Ir2EuBaGe6 (Amm2, no. 38); PBEsol; longitudinal speed of sound in a polycrystal: 4.211 km/s; transverse speed of sound in a polycrystal: 2.299 km/s; elastic Debye temperature: 281.2 K
HfAg3NaS4 (P-43m, no. 215); PBEsol; hole mass (harmonic mean over directions): 0.714 m_e; shear modulus (Hill average): 14.11 GPa; Young's modulus (Hill average): 37.77 GPa; elastic constant C11: 70.26 GPa; elastic constant C12: 23.46 GPa
Zn5RhCa (P4/mmm, no. 123); SevenNet-l3i5 (machine-learned potential); formation energy: -0.25 eV/atom
Ta3W5 (Im-3m); PBEsol; bulk modulus: 281 GPa
Sn6S3Te2Se (Cm, no. 8); PBEsol; volume: 26.4 Å³/atom
SrCdSn (P63mc); MACE-MPA-0 (machine-learned potential) (remark: without LO-TO splitting); highest zone-center phonon frequency: 136 cm-1
Li2TlPO4 (I-42m); DSH; calculated band gap: 5.77 eV
Sn3Si5GeC3 (Cm), +3% biaxial strain in the (001) plane; PBEsol; lowest optical phonon at the zone centre (negative if imaginary): 94.74 cm⁻¹
RbKO2 (Imm2, no. 44); r2SCAN; formation energy: -1.18 eV/atom
Nb2GaC (R3m); PBEsol+DMFT; calculated band gap: 0.00 eV
ScGe2 (Cmcm, no. 63), +3.6% [001] uniaxial strain, lateral dimensions fixed; LDA (VWN); density of states within about 0.2 eV of the Fermi level: 0.415 states/eV per atom
LaSc4 (I4/mmm); SevenNet-l3i5 (machine-learned potential); lowest optical phonon at the zone centre (negative if imaginary): 61.45 cm⁻¹
W2Nb2Ge3Si5 (P4mm); PBEsol; elastic constant C33: 430.5 GPa; elastic constant C44: 190.0 GPa; Poisson's ratio (Hill average): 0.191; longitudinal speed of sound in a polycrystal: 6.721 km/s; transverse speed of sound in a polycrystal: 4.155 km/s; elastic Debye temperature: 560.1 K
Pb4CdTe5 (I4/m); LDA; volume: 31.0 Å³/atom
Ag2KPTe4 (I-42m, no. 121); mBJ; calculated band gap: 0.41 eV
PbGe2Br6 (C2/m, no. 12); optB86b-vdW (remark: doubtful: it includes the strain energy of another functional's geometry); formation energy: -0.85 eV/atom
wurtzite GaAs (P63mc), -0.5% biaxial strain in the (11-20) plane; HSE06; calculated band gap: 1.43 eV; vs experimental value: unstrained GaAs (zincblende, F-43m): band gap = 1.43 eV
GaRu3 (I4/mmm, no. 139); LDA; density of states within about 0.2 eV of the Fermi level: 1.135 states/eV per atom; mean Fermi velocity: 3.606 10⁵ m/s
Ga2AuZr (P4/mmm, no. 123), external pressure of 1.5 GPa; WC; density of states within about 0.2 eV of the Fermi level: 0.365 states/eV per atom; mean Fermi velocity: 6.369 10⁵ m/s
hcp Ir; LDA; elastic constant C33: 693.1 GPa; elastic constant C44: 113.3 GPa; Poisson's ratio (Hill average): 0.317; longitudinal speed of sound in a polycrystal: 5.247 km/s; transverse speed of sound in a polycrystal: 2.716 km/s; elastic Debye temperature: 375.1 K; vs experimental value: Ir (Fm-3m): Poisson's ratio = 0.26; Ir (cubic, Fm-3m): transverse speed of sound = 3.14 km/s (0 K); Ir (fcc, Fm-3m): longitudinal speed of sound = 5380 m/s, or 5.38 km/s (293 K), Debye temperature = 425 K (0 K)
Zn3Al (Cmmm); AM05; volume: 14.2 Å³/atom
Ag2La2SbP (P-6m2, no. 187); PET-OMat-S (machine-learned potential); bulk modulus: 68 GPa
AlAs, (110) plane strained biaxially by +1.5%; TM; volume: 23.1 Å³/atom; vs experimental value: unstrained AlAs (F-43m): volume = 22.67 Å³/atom (diffraction)
Mn2Sc3Mg (P4/mmm, no. 123); HSE06 (remark: doubtful: it relaxed to a cell whose proportions differ from the given one's by over 8%; without LO-TO splitting); highest zone-center phonon frequency: 255 cm-1
Al4InSb5 (I-4m2, no. 119); PBEsol; volume: 30.2 Å³/atom
CdO (R3m, no. 160); r2SCAN; formation energy: -1.17 eV/atom; vs experimental value: CdO (Fm-3m): formation enthalpy = -254.6 kJ/mol (298 K)
SnSrF6 (R-3, no. 148), in the BaSnF6 lattice; r2SCAN; calculated band gap: 5.73 eV
Y2PTe (C2/m); LDA; density of states within about 0.4 eV of the Fermi level: 0.367 states/eV per atom
CuY2La (P4/mmm, no. 123); r2SCAN; resistivity times mean free path, ρλ (in the basal plane): 9.878 10⁻¹⁶ Ω m²; resistivity times mean free path, ρλ (along c): 24.39 10⁻¹⁶ Ω m²
chalcopyrite AlAgSe2 (I-42d, no. 122); HSE06; volume: 24.7 Å³/atom; vs experimental value: volume = 23.83 Å³/atom (diffraction)
Al3In4As2Sb5 (R3m, no. 160); r2SCAN; lowest optical phonon at the zone centre (negative if imaginary): 24.23 cm⁻¹
SnC (R3m, no. 160); PBEsol (remark: doubtful); static dielectric constant: 14.0